Simulation summary

triclinic CaCoCrVSe6 (space group P1)
functional: r2SCAN meta-GGA
atomic volume: 21.2 Å³ per atom

rhombohedral FeGaRh2O6 (space group R3)
functional: r²SCAN+U
G: 95 GPa
tensile modulus: 252 GPa

beta-lithium orthovanadate
functional: G0W0 with the Bethe-Salpeter equation (from r²SCAN)
calculated Eg^opt (G0W0+BSE): 4.20 eV
G0W0-BSE energy of the first direct exciton: 4.26 eV
calculated exciton binding energy Eb accounted for in the optical band gap: 2.80 eV
expt.: optical gap 3.87 eV (single crystal, UV-visible transmission edge)

SnNbO3 (space group P-1)
functional: r²SCAN+rVV10
atomic volume: 14.9 Å³ per atom

cubic Mn2CuIn(311) slab (space group F-43m)
functional: r2SCAN meta-GGA
surface energy per unit area: 1.33 J/m^2

tetragonal Co2TiIn(102) slab (space group P4/mmm)
functional: r2SCAN meta-GGA
work function φ: 4.50 eV

Ca4TiO5 (space group Cmcm)
functional: r²SCAN+U
maximum local magnetic moment: 1.20 μB
μ0M: 0.00 T
energy change from FM to the most stable non-FM ordering: -235 meV per magnetic atom

monoclinic AgAuF5 (space group C2)
functional: r²SCAN+rVV10
atomic volume: 14.1 Å³ per atom